CrCo2Ge (space group Fm-3m, No. 225) ((110) biaxial strain, ε = -3%) was studied in PBEsol, where its N(E) within ~0.2 eV of E_F equals 0.595 states/eV per atom, its avg. Fermi velocity v_F equals 1.905 10⁵ m/s, its spin polarization near E_F equals 91.86 %, its largest local spin magnetic moment μ_spin equals 2.059 μB, its magnetocrystalline anisotropy energy (positive for an easy axis) equals 0.004 meV per atom and its MCA energy density (+ easy axis, − easy plane) equals 0.053 MJ/m³.
Measurements on CO2 (Pa-3) at ambient pressure find a volume of 14.82 Å³/atom (150 K, diffraction). CO2-III (P = 2 GPa) was studied in PBEsol+D3, where its volume per atom equals 11.5 Å3/atom.
When unstrained YC2 (CaC2 type (C11a), body-centred tetragonal, I4/mmm) is measured, the band gap is 0 eV (a metal, no gap). Within HSE06, tetragonal YC2 ([100]–[001] shear strain: +5.4%) is found to have a theoretical E_g of 0.00 eV.
AuSi4Sb2 (space group C2/m, No. 12) ((001) biaxial strain, ε = -1%) was studied in HSE06, where its N(E) within ~0.2 eV of E_F equals 0.221 states/eV per atom, its E_strain equals 2.293 meV per atom and its average of the two in-plane principal stresses (tension taken as positive) equals -1.757 GPa.